TiS2 (P63/mmc) by HSE06+D3(BJ) (remark: doubtful) → calculated band gap 0.50 eV [observed: TiS2 (C6, P-3m1): optical gap = 0.7 eV (298 K, Ti1+xS2, x near 0)]
tetragonal Fe7Ir (P4/mmm) by HSE06 → calculated band gap 0.00 eV
cubic Zr4Au4AlGa3 (P-43m) by HSE06 → calculated band gap 0.98 eV
monoclinic Al8C2S7O (Cm), biaxially strained by +1.5% in the (010) plane, cell otherwise fixed by MS-PBEl → calculated band gap 2.56 eV
trigonal In4Al2P5As (P3m1), lattice fixed to that of In4Ga2P5As by evGW@r²SCAN → calculated band gap 1.67 eV
CrRu2 (C2/m), -2.4% biaxial strain in the (001) plane by BLYP → calculated band gap 0.00 eV
hexagonal Rb2MnF6 (P6_3mc), FM state by evGW0@r²SCAN → calculated band gap 8.05 eV
tetragonal Gd2MoO6 (I-42m), at 12 GPa by PBEsol → calculated band gap 2.99 eV [observed: Gd2MoO6 (C2/c) at ambient pressure: band gap = 3.28 eV (powder, absorption edge from reflection spectrum)]
monoclinic Li2HfSSe2 (C2/m) by PBEsol → calculated band gap 0.52 eV
BaPuO3 (Pm-3m) by PBEsol (remark: doubtful) → calculated band gap 0.00 eV
tetragonal Ca4Mg4Si3Ge (I4mm), biaxially strained by +1.5% in the (001) plane by HSE06 → calculated band gap 0.48 eV
rhombohedral Pd3Cu2AgIn2 (R3m) by HISS → calculated band gap 0.00 eV
rhombohedral Nb3MoC4 (R-3m) by HSE06 → calculated band gap 0.00 eV
tetragonal PdLi8 (I4/mmm) by rSCAN → calculated band gap 0.00 eV
monoclinic HfPt4Te10 (C2/m), at 3 GPa by HSE06+D3(BJ) → calculated band gap 0.00 eV
tetragonal BaLa2ZnS5 (I4/mcm) by r2SCAN → calculated band gap 1.86 eV
Fe2InGa3Se8 (C2), spins alternating (001) planes by HSE06 → calculated band gap 1.64 eV
rhombohedral LaYO3 (R3) by M06-2X (remark: doubtful: a label or description may not fit the structure that was computed) → calculated band gap 7.87 eV
rhombohedral CaUO4 by MVS → calculated band gap 2.60 eV
monoclinic CsBe2I5 (C2) by HSE12+SOC → calculated band gap 5.04 eV
Ru6Ag6CuNi3 (Fmm2) by HSE06 → calculated band gap 0.00 eV
monoclinic Li3VO4 (P2/c) by r2SCAN → calculated band gap 2.51 eV [observed: Li3VO4 (Pmn21): optical gap = 3.87 eV (single crystal, UV-visible transmission edge)]
rhombohedral Zr2WTi2C5 (R-3m) by HSE12s → calculated band gap 0.00 eV
TeSO4 (C2/c), at 8 GPa by RS-DDH → calculated band gap 4.42 eV
rhombohedral Te2Se (R3m), biaxially strained by +1.2% in the (0001) plane by M05-2X → calculated band gap 2.45 eV
monoclinic HfZr2S2Te4 (Cm), biaxially strained by -2.4% in the (001) plane by HSE06+D3(BJ) → calculated band gap 0.00 eV
rhombohedral Ga3AlAsSb3 (R3m) by PBEsol → calculated band gap 0.00 eV
LaPt2Ga2 (P4/nmm) by r2SCAN → calculated band gap 0.00 eV
tetragonal Cs2Ca2AsSb (P4mm) by HSE06 → calculated band gap 2.36 eV
monoclinic C12H16CdN2S8 (C2/m) by HSE06+D3(BJ) → calculated band gap 2.33 eV
tetragonal SrAu3Ga (P4/nmm) by HSE06 → calculated band gap 0.00 eV
trigonal Hf4SnS9Se (P3m1), at 4 GPa by PBEsol0 → calculated band gap 1.69 eV